Ba2Bi2LiAgS2Se4 (No. 38) | PET-OMAD-S+D3(BJ) (machine-learned potential) | polycrystalline shear wave velocity 2.001 km s⁻¹ | Debye characteristic temperature from elastic data 228.9 K
zinc-blende GaAs, W_Ga defect, 1 in 16 | MS1 | total spin moment per cell 1 Bohr magnetons | largest local magnetic moment (spin contribution) 0.623 Bohr magnetons
In3Ga2Sn2(1 0 0) surface (No. 12), 15.3 Å film | HSE06 hybrid DFT (remark: doubtful) | density of states within about 0.2 eV of the Fermi energy 0.340 states/eV per atom
Bi3S4 (C2/m) | r2SCAN+D3(BJ) | density of states within about 0.4 eV of the Fermi energy 0.269 states/eV per atom
Ga3AlIn2Sb3As3 (No. 1) | SevenNet-l3i5 (machine-learned potential) | B_0 48 GPa
Zr6AuSn (No. 200), Ga_Sn defect, 1 in 4 | AM05 (remark: doubtful: it includes the strain energy of another functional's geometry) | energy of substitution 0.23 eV
Pb6Se5Te (No. 164), Na_Pb defect (site 1 of 3), 1 in 18 | HSE06 hybrid DFT (remark: doubtful: it includes the strain energy of another functional's geometry) | energy of substitution -0.41 eV
Cu2TeBr6 (No. 148), two-dimensional crystal, 2 layers | rVV10 | computed band-gap energy 1.06 eV
Hf2IrSi2 (No. 12), Zn_Si defect, 1 in 12 | HSE06 hybrid DFT | density of states within about 0.4 eV of the Fermi energy 0.238 states/eV per atom
Sn2S3Se (Cm), sheet, 1 layer | DFT-LDA (remark: doubtful: it includes the strain energy of another functional's geometry) | formation energy from the elements -0.42 eV per atom
Hf2Mo4CN5 (C2), neutral Mo vacancy (site 2 of 2), 36-atom cell | r2SCAN meta-GGA | density of states within about 0.4 eV of the Fermi energy 0.327 states/eV per atom
Co2P2O7 (C2/m), Zn substituting for Co, 1 in 6 | HSE06 hybrid DFT | computed widest band gap in the vicinity of the Fermi level 4.782 eV | computed occupied-unoccupied gap 4.782 eV | total spin moment per cell 15 Bohr magnetons | largest local magnetic moment (spin contribution) 2.725 Bohr magnetons
GaAl2P2Sb (No. 44), Se_Sb defect, 1 in 5 | r2SCAN meta-GGA | energy of substitution -0.39 eV
YCu2Zn3 (No. 191), Cd_Cu defect, 1 in 12 | HSE06 hybrid DFT | energy of substitution 0.41 eV
Zn2CdTe3(1 0 0) surface (No. 36), 19.7 Å film | DFT (PBEsol) | surface energy γ 0.28 J/m²
In3Ga5P6As2 (No. 160), Va_In^{0} defect (site 2 of 3), 48-atom cell, from the pure elements | MACE-MPA-0 (machine-learned potential) | ΔE_f 2.88 eV
BaZrN2, (100) slab, about 10 Å thick, with Pb for the outermost Ba | r2SCAN meta-GGA | conduction band minimum below the vacuum level 2.46 eV
Ca2AgIn5 (I4/mmm), neutral H interstitial, 32-atom cell | MS-PBEl | density of states within about 0.4 eV of the Fermi energy 0.422 states/eV per atom
MnNi3Ga2(10-10) surface (No. 164), 3.5 Å film | DFT (PBEsol) | average nearest-neighbor distance 2.375 Å | z_max − z_min of the slab's atomic positions 2.390 Å | closest atom–atom distance 2.320 Å
Zr3NbSi4C8 (No. 6), P_C defect (site 1 of 8), 1 in 16 | HISS | density of states within about 0.4 eV of the Fermi energy 0.202 states/eV per atom
Mo2RuTe4(0 0 1) surface (No. 2), 14.1 Å film | DFT (PBEsol) | conduction band minimum below the vacuum level 4.68 eV
Ba3SiO5 (No. 215) | PBEsol+D4 | volume 17.7 Å^3/atom; vs experiment: Ba3SiO5 (I4/mcm): volume = 16.62 Å³/atom (diffraction)
La3CSb(10-10) surface (No. 194), 18.1 Å film | HISS | work function φ 3.04 eV
wurtzite CdSe (P63mc), Ti substituting for Cd, 5.56% Ti | DD-RSH-CAM | largest local magnetic moment (spin contribution) 1.624 Bohr magnetons